Calculated properties

## Mg2Zn2SSe3 in P-421m
DFT-LDA results
strong-absorption onset (α = 10 μm⁻¹): 3.282 eV
reflectance at 589 nm: 22.97 %
n at 589 nm: 2.839
589 nm extinction coefficient: 0.064
n at 193 nm: 2.150
193 nm extinction coefficient: 1.944

## orthorhombic TiLi2K2Se4 in No. 21
B3PW91 results
strong-absorption onset (α = 10 μm⁻¹): 3.776 eV
reflectance at 589 nm: 13.46 %
n at 589 nm: 2.159
589 nm extinction coefficient: 0.000
n at 193 nm: 1.932
193 nm extinction coefficient: 0.651

## monoclinic ordered Tl2Cd0.5Hg0.5Se2 in No. 10
DFT (PBEsol) results
strong-absorption onset (α = 10 μm⁻¹): 1.345 eV
reflectance at 589 nm: 43.75 %
n at 589 nm: 4.165
n at 193 nm: 0.983
193 nm extinction coefficient: 1.775

## ScSeCl in Pmmn
HSE06+D3 results
strong-absorption onset (α = 10 μm⁻¹): 3.485 eV
reflectance at 589 nm: 17.39 %
n at 589 nm: 2.430
589 nm extinction coefficient: 0.000
n at 193 nm: 2.135
193 nm extinction coefficient: 1.097

## trigonal Mg6STe5 in No. 156
M06-2X results
strong-absorption onset (α = 10 μm⁻¹): 6.148 eV
reflectance at 589 nm: 11.80 %
n at 589 nm: 2.047
589 nm extinction coefficient: 0.000
n at 193 nm: 3.399
193 nm extinction coefficient: 0.359

## orthorhombic Ag2AsOF5 in No. 44, biaxial ε∥ = +2%, (001) plane
DFT (PBEsol) results
strong-absorption onset (α = 10 μm⁻¹): 4.956 eV
reflectance at 589 nm: 6.803 %
n at 589 nm: 1.702
589 nm extinction coefficient: 0.065
n at 193 nm: 1.776
193 nm extinction coefficient: 0.472

## matlockite-type bismuth(III) oxybromide, biaxial ε∥ = -1.5%, (001) plane
rev-vdW-DF2 results
strong-absorption onset (α = 10 μm⁻¹): 3.319 eV
reflectance at 589 nm: 23.89 %
n at 589 nm: 2.913
589 nm extinction coefficient: 0.000
n at 193 nm: 1.412
193 nm extinction coefficient: 2.216
experiment: BiOBr (layered BiOBr, P4/nmm): refractive index = 2.2 (nanostructure, at 1550 nm, in the basal plane, spectral ellipsometry)

## anatase titanium(IV) oxide in No. 141, uniaxial strain ∥ [100]: -1.5%
HSE06 hybrid DFT results
strong-absorption onset (α = 10 μm⁻¹): 4.263 eV
n at 589 nm: 2.260
589 nm extinction coefficient: 0.000
n at 193 nm: 2.195
experiment: unstrained TiO2 (anatase, I41/amd): refractive index = 2.55 (visible)